Simulation summary

Ag1 Cs1 Nb1 Rb1 S4 (C2/c); r²SCAN+rVV10; magnetic moment 0.00 μB per atom
ordered Ba0.2Sr0.8O (R-3m); r²SCAN+rVV10; magnetic moment 0.00 μB per atom
Zr3Re2OsSi2B (Amm2); r2SCAN meta-GGA; calculated density 11.05 g/cc; decomposition energy (negative if stable) 43 meV atom⁻¹; energy of cohesion 6.98 eV per atom; density of states at the Fermi level 0.31 per eV per atom
ordered BeGe0.5Si0.5As2 (P2_1); r²SCAN+rVV10; incompressibility 82 GPa
In2TiO5 (indium titanium oxide) (Pnma); r2SCAN meta-GGA; incompressibility 183 GPa
ordered Na0.5Li0.5F (Pnma); HSE06 hybrid DFT; calculated energy gap 8.90 eV
BaMnO2 (barium manganese oxide) (P3_121), (01-12) surface; PET-MAD; E_ads(H2, molecular) (MLIP energies and geometries) -0.60 eV
Al3F11 (aluminum fluoride) (P2_1/c); PBE0; calculated energy gap 8.23 eV
B2 CoGa(110) surface (Pm-3m), slab: large; r2SCAN meta-GGA; r2SCAN-calculated hydrogen adsorption energy ΔE_H -0.38 eV; r2SCAN-calculated sulfur adsorption energy ΔE_S -1.46 eV; r2SCAN-calculated ΔΔE_ads(H − S) 1.07 eV
InGa2Al3As6 (indium gallium aluminum arsenide) (P31m); the study of doping limits (r²SCAN, against HSE06's band edges); p-type dopability limit above the valence band edge -0.71 eV; n-type Fermi-level pinning position below the conduction band edge -0.32 eV
half-Heusler MgNiSb; HSE06 hybrid DFT; formation energy per atom -0.48 eV per atom
Cu2RuO5 (I4mm); r²SCAN+U+rVV10; calculated energy gap 1.33 eV
Ag1 Al1 La1 O6 Ta1 (P4/nmm); r2SCAN meta-GGA; V/N 11.6 Å3/atom
Ca2PtO4 (calcium platinum oxide) (P-62m); r2SCAN meta-GGA; magnetic moment 0.00 μB per atom
TeClF5 (P1), (011) surface; r²SCAN+rVV10; E_surf 0.09 J/m^2
C12 Fr1 N12 O11 Rb11 Se1 (P1); r²SCANh; calculated energy gap 5.25 eV
Mo1 Nd2 O14 Te4 (P-1); r2SCAN meta-GGA; formation energy per atom -2.00 eV per atom
K2SbAsF10 (P1); r²SCAN+rVV10; calculated density 3.53 g/cc; decomposition energy (negative if stable) 25 meV atom⁻¹; energy of cohesion 3.89 eV per atom
GaAl6Sb7 (gallium aluminum antimonide) (I-4m2); r²SCAN+rVV10; formation energy per atom -0.23 eV per atom
Ba2Sc2SnSb (P4/nmm); r²SCAN+rVV10; incompressibility 37 GPa
NiSn (P213), no spin; r2SCAN meta-GGA; V/N 16.1 Å3/atom [experimental value: NiSn (P63/mmc): volume = 18.18 Å³/atom (diffraction)]
O6 Sb1 Sn1 Tl1 (P312); evGW0 from r²SCAN; smallest direct gap from eigenvalue self-consistent GW0 2.33 eV
Y2BiO2 (yttrium bismuth oxide) (Cmce), (312) surface; r2SCAN meta-GGA (remark: perhaps lowered by a distortion); E_surf 0.86 J/m^2
Ni6 O8 Si1 (Fm-3m); r²SCAN+U; largest atomic magnetic moment 1.66 μ_B; volume magnetization μ_0M 0.00 T; energetic preference for ferromagnetism over the lowest-lying alternative ordering -96.2 meV per magnetic atom